First-principles data

Formula  Symmetry  Case  Method  Result  expt.
GeIn2S  R-3m, #166  -  r²SCAN  average volume per atom 23 Å³/atom  -
w-boron nitride  -  -1.5% [11-20] uniaxial strain  non-SCC DFTB (tight binding)  theoretical minimum direct band gap 8.731 eV  BN (hexagonal (layered), P63/mmc): smallest direct gap 6.42 eV (film, 300 K, photocurrent excitation spectroscopy)
ordered Sn0.0625Ge0.75Si0.1875  P3m1, #156  +1.5% (0001) biaxial strain  HISS  theoretical minimum direct band gap 0.407 eV; energy relative to the unstrained structure 6.540 meV per atom; average in-plane stress (σxx + σyy)/2 (tensile > 0) 3.027 GPa  -
Mg3Zn2Te5  I-4m2  on the lattice of Cd3Zn2Te5  PET-MAD-S 1.6 (machine-learned potential)  lowest optical phonon frequency at Γ (imaginary shown as negative) 35.32 1/cm  -
Mo4Pt3Ir  Cmm2  -  vdW-DF-cx  N(E) within ~0.2 eV of EF 0.594 states/eV per atom  -
La2AsTe  P4/mmm  -  PBEsol  bulk elastic modulus 68 GPa  -
spinel zinc gallate  Fd-3m, #227  -  r²SCAN+D3(BJ)-ATM  ε(0) 10  static permittivity 10.5 (microwave Hakki-Coleman resonator)
Hg4Se5Sn  I-4, #82  -  AM05  orientationally averaged effective hole mass (harmonic average) 2.074 m0  -
Co4Ni  Immm, #71  -  r²SCAN  largest Ni–ligand distance in the first coordination shell 2.482 Å  -
Li3Lu3Zn2Ag  P-62m  -  PBEsol  elastic constant C33 85.17 GPa; elastic constant C44 18.56 GPa; highest zone-center phonon frequency of the computed cell 424.2 1/cm; excess enthalpy over a mechanical mixture of P-62m LiLuZn and P-62m LiLuAg 0.270 meV per atom; isotropic Poisson ratio (VRH) 0.347; longitudinal wave speed cL in a polycrystal 3.189 km s⁻¹  -
niobium digermanide  I4/mmm, #139  -  PET-OMAD-S (machine-learned potential)  elastic constant C44 123.4 GPa; isotropic Poisson ratio (VRH) 0.221; longitudinal wave speed cL in a polycrystal 5.660 km s⁻¹; transverse sound velocity vt of the polycrystalline aggregate 3.387 km s⁻¹; Debye characteristic temperature from elastic data 443.1 K  -
Cd3SeTe4Zn2  R3m, #160  -  PET-OMat-S (machine-learned potential)  Hill shear modulus 15.76 GPa; aggregate Young's modulus Y (VRH) 41.60 GPa; elastic constant C11 62.09 GPa; elastic constant C12 27.45 GPa; elastic constant C13 23.88 GPa; elastic constant C33 71.57 GPa  -